Simulation summary

crystal	space group	case	method	bulk modulus B [GPa]	measured
Hg₃Cd₃Se₂Te₄	P3m1	-	PBEsol	44	-
Sc₈P₃I₃	C2/m	-	PBE	48	-
stishovite (SiO₂)	-	-	PBE	270	bulk modulus = 298 GPa (stishovite, isothermal, derived from shock data, shock Hugoniot data)
Ni	Fm-3m	-	PBE	198	bulk modulus = 187.6 GPa (0 K)
ordered Ba₀.₅Ca₀.₅TiO₃	P4mm	-	PBE	71	-
Al2PAs	R3m	-	PET-OMat-S+D3(BJ) (machine-learned potential)	81	-
AlTlPAs	P3m1	-	PBEsol	62	-
LaScSi2O7	C2	-	SevenNet-l3i5 (machine-learned potential)	132	-
Al₂NP	P3m1	-	MACE-MPA-0 (machine-learned potential)	118	-
MgBaGe	F4̄3m	-	LDA	37	-
Hf2Se3Te	P21/m	-	MACE-MPA-0+D3(BJ) (machine-learned potential)	27	-
ZnCdBeS₃	P3m1	-	PBE	66	-
PbGeSeTe	P4/mmm	-	PBEsol	50	-
NbLiTeO₆	R3	-	PBE	109	-
LuLaF₆	P2/m	-	PBE	74	-
Bi3Sb5	R3m	-	PBEsol	44	-
face-centered cubic Ru	-	-	LDA	362	Ru (P63/mmc): bulk modulus = 320.8 GPa (300 K)
wurtzite GaN	P6₃mc	-	PET-MAD-S 1.6+D3(BJ) (machine-learned potential)	193	bulk modulus = 210 GPa (wurtzite, 300 K, adiabatic, from the measured elastic constants)
ScInSe₃	P6₃/mmc	-	SevenNet-0 (machine-learned potential)	55	-
SnSi₅	Imm2	on the lattice of GeSi5	PET-OMat-S (machine-learned potential)	103	-
L12 AuTi₃	-	-	MACE-MPA-0 (machine-learned potential)	137	-
CsCl-type NiSi	-	-	PBE	172	NiSi (Pnma): bulk modulus = 165 GPa (powder, 300 K, synchrotron X-ray diffraction in a diamond anvil cell)
Zr₂HfSr₃O₉	P4/mmm	-	CHGNet 0.3.0 (machine-learned potential)	159	-
MgSiN2	P3m1	-	SevenNet-l3i5 (machine-learned potential)	160	MgSiN2 (Pna21): bulk modulus = 184 GPa (powder)
Re₂Mg₂O₇	Fd3̄m	-	PET-OMat-S (machine-learned potential)	151	-
Al₃Ga₂InP₆	Cm	-	SevenNet-l3i5 (machine-learned potential)	73	-
Ti3Nb3Al2C4	P3m1	-	PET-OMAD-S (machine-learned potential)	169	-
AuInSb₂	P3m1	-	PET-OMat-S (machine-learned potential)	43	-
α-NaFeO2-type HfSrN₂	-	-	PET-OMat-S (machine-learned potential)	151	-
ordered CoGe₀.₂₅Si₀.₇₅	Pmc2₁	-	SevenNet-0 (machine-learned potential)	176	-
InGaYN₃	Cm	-	PET-OMAD-S (machine-learned potential)	138	-
CsCl-type LiHg	Pm-3m	-	PBE+D3(BJ)	43	-